Computed values

| crystal | space group | system | theory | remark | result | experiment |
|---|---|---|---|---|---|---|
| Sr-Zn compound Sr3Zn11 | C2/m | O_{i}^0, supercell of 28 atoms, under strontium-rich conditions | GGA-PBEsol | - | formation enthalpy -3.25 eV | - |
| cubic BaZrO3 | Pm-3m | Li substituting for Zr, 1 in 8 | HISS | - | computed widest gap in the density of states around E_F 3.558 eV; computed ε(lowest unoccupied) − ε(highest occupied) 0.060 eV; largest local magnetic moment (spin contribution) 0.485 μ_B | undoped BaZrO3 (Pm-3m): band gap = 4.97 eV (powder, 295 K, diffuse reflectance) |
| Ru5Pt3 | Cmm2 | neutral Pt vacancy (site 2 of 2), 32-atom cell | GGA-PBEsol | - | density of states within about 0.4 eV of the Fermi energy 1.148 states/eV per atom | - |
| ordered InTe0.25Se0.375S0.375 | - | V_{Te}^0 (site 2 of 2) in a sheet, 32 atoms per supercell | HSE | doubtful | CBM depth below vacuum 4.59 eV | - |
| C38-type MnAlGe | - | Ni_{Ge}, doped with 12.5% nickel | GGA-PBEsol | - | cell length a 3.798 angstrom; length of lattice vector c 5.906 angstrom; average distance from the dopant site to its 9 nearest neighbors 2.468 angstrom; relative variation of the volume per atom -1.248 % | - |
| V3W | Fm-3m | neutral V-on-W antisite, 32-atom cell, W-rich | GGA-PBEsol | - | formation enthalpy 0.26 eV | - |
| In6AlP4As3 | Cm | V_{In}^0 (site 5 of 6), 42 atoms per supercell | r²SCAN | doubtful: the moment doesn't fit the electron count, so bands are partly filled on this k-mesh | net spin magnetisation per cell 1.157 μ_B; largest local magnetic moment (spin contribution) 0.325 μ_B | - |
| Sn3PtS4Se4 | P1 | V_{S}^0 (site 2 of 4), 24 atoms per supercell, pure elements as reference | DFT-LDA | doubtful: it includes the strain energy of another functional's geometry | formation enthalpy 2.14 eV | - |
| Ni-Cu-Al compound NiCu2Al | R3m | (11-20) surface plane, 7.9 Å slab | HISS | doubtful: it includes the strain energy of another functional's geometry | surface energy σ 1.56 J m-2 | - |
| Mo2GaB (molybdenum gallium boride) | P6_3/mmc | - | PET-MAD-S 1.6 (machine-learned potential) | - | frequency of the lowest Γ-point optical mode (negative values denote imaginary frequencies) 91.29 1/cm | - |
| YScInN3 (yttrium scandium indium nitride) | P4/nmm | - | PET-OMAD-S+D3(BJ) (machine-learned potential) | - | formation energy per atom -1.35 eV/atom | - |
| Co-Pt compound Co2Pt3 | I4/mmm | - | HSE | - | density of states within about 0.2 eV of the Fermi energy 0.397 states/eV per atom; spin polarisation of the electronic states near the Fermi level -37.04 %; largest local magnetic moment (spin contribution) 2.397 μ_B | - |